Computed values

| crystal | space group | system | theory | volume [Å³ per atom] | lab value |
|---|---|---|---|---|---|
| K3TaO8 | I-42m | +0.75% biaxial strain in the (001) plane | PET-OMAD-S (machine-learned potential) | 15.1 | - |
| BaCuSnO4 | I4mm | 8 GPa | PBEsol | 12.8 | - |
| NbPS | Immm | [100] axis strained uniaxially by +1.5% | MACE-MPA-0 (machine-learned potential) | 16.4 | unstrained NbPS (Immm): volume 16.08 Å³/atom (diffraction) |
| CaF2-type NiSi2 | - | [001] axis strained uniaxially by -4.5% | PBEsol | 13.0 | unstrained NiSi2 (Fm-3m): volume 13.17 Å³/atom (diffraction) |
| ScGe2SbTe5 | P3m1 | - | rev-vdW-DF2 | 29.1 | - |
| Ga2AlBP4 | Pm | - | PET-OMat-S+D3(BJ) (machine-learned potential) | 17.8 | - |
| HfTa2NbC4 | Cm | -2.25% equibiaxial strain in (001) | PBEsol | 10.9 | - |
| IrAgCd4Ga2 | R3m | - | PBEsol | 19.3 | - |